Simulation summary

PBEsol run on O2PdTl2 (space group Cmc2_1) finished: mean atomic volume = 18.8 Å3/atom
optB88-vdW run on AsGa5N2P2 (space group R3m), on the lattice of Al5N2P2As finished: average DOS within approximately ±0.2 eV of the Fermi level = 0.057 states/eV per atom
r²SCAN+rVV10 run on Heusler AlMnNi2 finished: mean atomic volume = 11.9 Å3/atom
AM05 run on CaFr2I6Zn (space group P-3m1) finished: hole conductivity effective mass (directional harmonic mean) = 1.079 m0
OFR2 run on CsNbO3 (space group P4mm) finished: mean atomic volume = 17.6 Å3/atom; vs measured: CsNbO3 (P21/c): volume = 18.67 Å³/atom (diffraction)
LDA+SOC run on AlAs2B (space group R3m), -1% uniaxial strain along [1-100] finished: calculated min. direct gap = 0.485 eV
HISS run on AlRh2Si2 (space group P-3m1) (remark: without LO-TO splitting) finished: ω_max(Γ) = 395 cm⁻¹
HSE06 run on Cu4Si (space group I-42m) finished: mean atomic volume = 13.6 Å3/atom
r²SCAN run on LaAu2Zn2B (space group P4/mmm), on the lattice of LaRh2Zn2B finished: average DOS within approximately ±0.2 eV of the Fermi level = 0.506 states/eV per atom, polarization-averaged intraband plasma energy = 4.085 eV, in-plane Drude plasma frequency = 4.665 eV, Drude plasma frequency for light polarized along c = 2.555 eV, directionally averaged resistivity–mean free path product = 15.92 10⁻¹⁶ Ω m², in-plane ρλ product = 12.91 10⁻¹⁶ Ω m²
PBEsol run on Ag2S2Sr (space group I4_1/amd) finished: mean atomic volume = 22.9 Å3/atom
rVV10 run on BiLu2O6Sb (space group R3) finished: electron effective mass m* = 0.80 m0
PBEsol run on Cs2P2SO5 (space group Imm2) finished: ω_max(Γ) of the simulation cell = 1223 cm⁻¹
HSE06 run on NaCaClBr2 (space group Cmcm) finished: ΔHf = -2.13 eV atom⁻¹
HLE17 run on I4MgV (space group P2/m) finished: maximum local spin moment = 2.851 μB
PBEsol run on BaAlSiN3 (space group P21) finished: lowest zone-center optical phonon frequency (negative if imaginary) = 108.4 cm⁻¹, orientationally averaged electronic relative permittivity εr,∞ = 5.656, polarization-averaged long-wavelength refractive index = 2.378
rVV10 run on HfS6SnZr (space group Cm) finished: electron effective mass m* = 0.59 m0